Calculations on the (100) face of Cu2GeTe3 (copper germanium telluride) (space group No. 44) (thickness t = 4.3 Å) with rev-vdW-DF2 yield an ionization potential (IP) of 4.56 eV.
Calculations on the (11-20) surface of Ga2BSbAs2 (space group P3m1) (3.9 Å film) with r2SCAN meta-GGA yield an ionization potential (IP) of 5.36 eV.
Calculations on rutile tin dioxide(100) surface (thickness t = 9.5 Å) with HSE06@PBE yield an ionization potential (IP) of 9.40 eV. Experimentally, SnO2 (P42/mnm) has an ionisation energy of 8.6 eV.
Calculations on K2BrI(110) surface (space group No. 123) (thickness t = 8.9 Å) with DFT (PBE) yield an ionization potential (IP) of 5.20 eV.
With HSE06@PBE, we obtain for tetragonal strontium magnesium tungstate(100) surface (thickness t = 5.5 Å) an ionization potential (IP) of 6.06 eV.
With HSE06@PBE, we obtain for the (001) surface of Na3PS4 (space group I-43m) (17.3 Å film) an ionization potential (IP) of 6.44 eV.
With DFT (PBE), we obtain for Pb3SSeTe(11-20) surface (space group No. 156) (thickness t = 8.9 Å) an ionization potential (IP) of 4.78 eV.
Calculations on an isolated sheet of Sb4S3Te3 with PBE+D3(BJ) yield an ionization potential (IP) of 5.30 eV.
Calculations on a (0001)-cut slab of Ge3N4 (germanium nitride) (~8 Å thick, outermost N replaced by Sb) with r2SCAN meta-GGA yield an ionization potential (IP) of 5.35 eV.
With HSE06 hybrid DFT, we obtain for an isolated sheet of TiS3 (titanium trisulfide) (space group No. 11) (1-layer) an ionization potential (IP) of 5.84 eV.
With DFT (PBEsol), we obtain for the (001) face of MgC2 (magnesium acetylide) (space group No. 139) (thickness t = 14.1 Å) an ionization potential (IP) of 6.79 eV.
With rSCAN, we obtain for the (110) surface of zinc-blende SiGe (space group F-43m) (21.8 Å film, hydrogen-capped) an ionization potential (IP) of 4.63 eV.
With DFT (PBE), we obtain for the (010) surface of Pb3HgSeTe3 (space group Amm2) (6.1 Å film) an ionization potential (IP) of 4.39 eV.
With SCAN, we obtain for Al3Sb2As(11-20) surface (space group No. 156) (thickness t = 6.4 Å) an ionization potential (IP) of 5.26 eV.
Calculations on SnGe2Se3(010) surface (space group No. 8) (thickness t = 8.0 Å) with DFT-LDA yield an ionization potential (IP) of 4.98 eV.
With DFT (PBE), we obtain for an isolated sheet of BiSc3Se2Te2S2 (remark: doubtful) an ionization potential (IP) of 5.77 eV.
With DFT (PBE), we obtain for the (11-20) face of MgSiN2 (magnesium silicon nitride) (space group No. 156) (thickness t = 7.8 Å) an ionization potential (IP) of 4.79 eV.
With HSE06@PBE, we obtain for an isolated sheet of CdMgCl4 an ionization potential (IP) of 8.96 eV.
With DFT (PBE), we obtain for the (100) surface of PNbS4 (space group I-4) (11.3 Å film) (remark: doubtful: the cells may differ in a second way, such as a distortion that only some of them made, so their differences needn't come from the stated change) an ionization potential (IP) of 6.27 eV.
Calculations on GeSi3(100) surface (space group No. 31) (3.9 Å film with H-terminated surfaces) with DFT (PBEsol) yield an ionization potential (IP) of 5.01 eV.
With DFT-LDA, we obtain for rock-salt sodium bromide(110) surface (thickness t = 6.3 Å) an ionization potential (IP) of 5.92 eV.
With DFT (PBE), we obtain for a (010)-cut slab of MgZn2O3 (approximately 15 Å thick, {110} in cubic notation, with cobalt replacing the outermost zinc) an ionization potential (IP) of 5.03 eV.
Calculations on the (100) surface of In3GaTe2Se2 (space group C2) (4.1 Å film) with HSE06 hybrid DFT (remark: doubtful: the cells may differ in a second way, such as a distortion that only some of them made, so their differences needn't come from the stated change) yield an ionization potential (IP) of 5.72 eV.
Calculations on an isolated sheet of beta-lead(II) oxide (2 monolayers) with PBE+D3(BJ) yield an ionization potential (IP) of 4.70 eV.
With DFT (PBEsol), we obtain for the (010) surface of TaNbO5 (space group P21/m) (3.8 Å film) an ionization potential (IP) of 6.77 eV.
With WC, we obtain for body-centered tetragonal zinc oxide(100) surface (thickness t = 11.1 Å) an ionization potential (IP) of 5.67 eV. When ZnO (P63mc) is measured, the ionisation energy is 7.82 eV (photothreshold).
With HSEsol, we obtain for β-tin nitride(0001) surface (thickness t = 3.4 Å) an ionization potential (IP) of 6.93 eV. Measurements on Sn3N4 (Fd-3m) find an ionisation energy of 5.9 eV (film).
With DFT (PBEsol), we obtain for the (101) face of PtS (platinum(II) sulfide) (space group No. 131) (thickness t = 9.0 Å) an ionization potential (IP) of 5.43 eV.
Calculations on a sheet of 3R-MoSSe (space group R3m) (3 layers) with r2SCAN meta-GGA (remark: doubtful) yield an ionization potential (IP) of 5.97 eV.
Calculations on an isolated sheet of BaCaBi2S4F2 with DFT (PBE) yield an ionization potential (IP) of 5.34 eV.
With DFT (PBEsol), we obtain for an isolated sheet of AlB2N3 an ionization potential (IP) of 5.51 eV.
Calculations on the (0001) surface of beta-Si3N4 (space group P63/m) (7.3 Å film) with PBE0@PBE yield an ionization potential (IP) of 7.06 eV.